Volume: calculated and measured

α-Be3N2: calculated: DFT-HSE06 6.62 Å³/atom; DFT-r2SCAN 6.68 Å³/atom; r2SCAN+rVV10 6.66 Å³/atom | experiment: 6.75 Å³/atom (diffraction)
K2Pt(NO2)4Cl2 (P21/c): calculated: DFT-r2SCAN 16.84 Å³/atom | experiment: 17.03 Å³/atom (diffraction)
MnPd (Pm-3m): calculated: SevenNet-l3i5 (machine-learned potential) 15.3 Å³/atom; DFT (LDA) 13.53 Å³/atom | experiment: 15.63 Å³/atom (diffraction)
C6H9N5Pd (P-1): calculated: r2SCAN+rVV10 9.5 Å³/atom; r2SCAN+D3(BJ) 9.589 Å³/atom; rVV10 9.755 Å³/atom | experiment: 10.02 Å³/atom (150 K, diffraction)
Pr2InGe2 (P4/mbm): calculated: DFT-PBEsol 23.45 Å³/atom; DFT-r2SCAN 25.4 Å³/atom; MACE-MPA-0 (machine-learned potential) 25.46 Å³/atom | experiment: 24.66 Å³/atom (diffraction)
C18H10Cl8CuF4N2S2 (P-1): calculated: r2SCAN+rVV10 13.88 Å³/atom | experiment: 14.81 Å³/atom (293 K, diffraction)
Fe3Ge (P63/mmc): calculated: SevenNet-l3i5 (machine-learned potential) 12.03 Å³/atom; DFT (LDA) 10.73 Å³/atom | experiment: 12.21 Å³/atom (diffraction)
β-HBO2: calculated: DFT-r2SCAN 8.87 Å³/atom; r2SCAN+rVV10 8.4 Å³/atom | experiment: 8.88 Å³/atom (diffraction); 8.79 Å³/atom (183 K, diffraction); 8.87 Å³/atom (diffraction)